Calculated properties

Formula  Symmetry  Case  expt.  Theory  Remark  net magnetization [μB/atom]
TiRu<sub>2</sub>CN<sub>2</sub>  I4/mmm  at the lattice parameters of Hf<sub>2</sub>TiCN<sub>2</sub>  -  LAK  -  0.45
MnHgBeTe<sub>3</sub>  Imm2  -  -  PBEsol  not the ground state  0.83
Ga<sub>2</sub>Ti<sub>4</sub>VTa  I4/mmm  biaxially strained by +1% in the (001) plane  -  r2SCAN  -  0.31
RuSc<sub>2</sub>PbO<sub>6</sub>  R3  -  -  HSE06  -  0.20
GaNi<sub>2</sub>Pd  P4/mmm  -  -  MS-PBEl  -  0.24
TiWS2Te2  P-6m2  -  -  HLE17  -  0.02
YCrF6  R-3  -3% biaxial strain in the (0001) plane  -  HLE17  -  0.38
FeCuSb  P4/nmm  -  saturation moment per atom = 0.5667 μB (polycrystal, 2 K, SQUID magnetometry)  PBEsol+SOC  -  0.78